Calculated properties

[DFT-PBEsol] Au2In in No. 227 (remark: without LO-TO splitting): highest zone-center phonon = 214 cm⁻¹
[r2SCAN+D4] K3Ag3P2 in No. 166 (remark: without LO-TO splitting): highest zone-center phonon = 318 cm⁻¹
[DFT-PBEsol] YBS3 in No. 12: hole mass (harmonic mean over directions) = 0.716 m_e, shear modulus (Hill average) = 39.15 GPa, Young's modulus (Hill average) = 100.9 GPa, Poisson's ratio (Hill average) = 0.289, longitudinal speed of sound in a polycrystal = 5.960 km/s
[SevenNet-l3i5 (machine-learned potential)] BaHfRhP2 in No. 22: highest zone-centre vibration of the computed cell = 328.8 cm⁻¹
[DFT-PBEsol] MnCr2Se4 in No. 2: formation energy = -0.5 eV per atom
[DFT-HSE06] Sr4AgAu3P2Sb2 in No. 44: volume = 26 Å³ per atom
[DFT-PBEsol] CsRb2KAu2Bi2 in No. 6 (remark: doubtful): mean electronic relative permittivity = 8.697, long-wavelength refractive index (mean over directions) = 2.949
[DFT-HSE06] MoIr in No. 123: lowest optical phonon at the zone centre (negative if imaginary) = 139.8 cm⁻¹
[DFT-HSE06] CaSnO3 in R-3, -3% uniaxial strain along [11-20], other dimensions held (remark: without LO-TO splitting): highest zone-center phonon = 657 cm⁻¹
[DFT-HSE06] Mg2HfO4 in No. 12, -1.5% biaxial strain in the (100) plane: computed smallest direct gap = 5.624 eV
[r2SCAN+SOC] Hf2ZrGa3Al6 in No. 69, -0.8% biaxial strain in the (001) plane: volume = 17 Å³ per atom
[DFT-r2SCAN] TaNbSi2P2 in P4mm: density of states within about 0.2 eV of the Fermi level = 0.235 states/eV per atom, Drude plasma energy (mean over directions) = 2.596 eV, Drude plasma energy (in the basal plane) = 2.595 eV, Drude plasma energy (along c) = 2.598 eV, resistivity times mean free path, ρλ (mean over directions) = 33.74 10⁻¹⁶ Ω m², resistivity times mean free path, ρλ (in the basal plane) = 31.75 10⁻¹⁶ Ω m²
[r2SCAN+D3(BJ)] TeSbI in P3m1: lowest optical phonon at the zone centre (negative if imaginary) = 64.41 cm⁻¹
[mBEEF] CdHg6S7 in R3m (remark: doubtful: it includes the strain energy of another functional's geometry): formation energy = -0.2 eV per atom
[DFT-r2SCAN] Sc6CoNi3Zn2 in No. 107, +0.8% biaxial strain in the (001) plane: density of states within about 0.4 eV of the Fermi level = 0.640 states/eV per atom, energy relative to the unstrained cell = 1.205 meV/atom, mean in-plane stress, positive in tension = 1.520 GPa
[DFT-r2SCAN] Ta4ZnGeC2 in No. 187, on the lattice of V4ZnGeC2: density of states within about 0.2 eV of the Fermi level = 0.420 states/eV per atom
[DFT-PBEsol] AuLi in No. 198, on the lattice of AuZn: density of states within about 0.2 eV of the Fermi level = 0.237 states/eV per atom
[DFT-HSE06] BaZn2Ni in No. 166: volume = 23 Å³ per atom
[r2SCAN+D3(BJ)] α-As2Te3 in No. 12 (remark: without LO-TO splitting): highest zone-center phonon = 204 cm⁻¹; vs experiment: highest zone-centre phonon 200 cm⁻¹ (alpha, monoclinic, powder, 300 K, Raman spectroscopy)
[DFT-HSE06] CsLiMgTe2 in No. 12: formation energy = -1.2 eV per atom
[RPA@r2SCAN] SiN in No. 58: formation energy = -0.9 eV per atom
[DFT-HSE06] HfZrO4 in No. 13: computed band gap = 5.8 eV
[DFT (LDA)] Sc3GeS2 in No. 164: density of states within about 0.2 eV of the Fermi level = 0.412 states/eV per atom
[r2SCAN+SOC] InGa3AsSb3 in Cm, at 6 GPa: density of states within about 0.2 eV of the Fermi level = 0.335 states/eV per atom